{"compound": "Co3Si", "space_group": "P63/mmc", "system": "+1.2% uniaxial strain along [0001]", "method": "HSE06", "calculated band gap [eV]": 0.00, "lab value": "unstrained Co3Si (phase not stated): band gap 0 eV (metallic, no gap)"}
{"compound": "chalcopyrite BeGeN2", "system": "+2.4% biaxial strain in the (001) plane", "method": "HSE03", "calculated smallest direct gap [eV]": 3.986, "lab value": "unstrained BeGeN2 (Pmc21): band gap 4.9 eV (powder, diffuse reflectance)"}
{"compound": "As3Ba2Mn2Ni2Sb", "space_group": "No. 5", "method": "vdW-DF-cx", "remark": "doubtful: it includes the strain energy of another functional's geometry", "energy of mixing from BaMnNiAs2 and BaMnNiSb2 in the I-4m2 structure [meV/atom]": 12.61}
{"compound": "Cu2Si2Y", "space_group": "No. 139", "method": "HSE06", "density of states within about 0.2 eV of the Fermi level [states/eV per atom]": 0.180}
{"compound": "Nb3Rh", "space_group": "No. 225", "method": "RPA@PBEsol", "remark": "doubtful: it includes the strain energy of another functional's geometry", "formation energy [eV/atom]": -0.25}
{"compound": "Pt2S2Se2SnTe2", "space_group": "No. 8", "method": "r2SCAN+D3(BJ)", "mean distance from Se to its 3 nearest neighbours [Å]": 2.553, "mean distance from Te to its 3 nearest neighbours [Å]": 2.697}
{"compound": "Li6Po2Te", "space_group": "No. 71", "method": "PET-MAD-S 1.6 (machine-learned potential)", "formation energy [eV/atom]": -1.07}
{"compound": "ScMoC2", "space_group": "P63/mmc", "method": "HSE12+SOC", "density of states within about 0.2 eV of the Fermi level [states/eV per atom]": 0.491}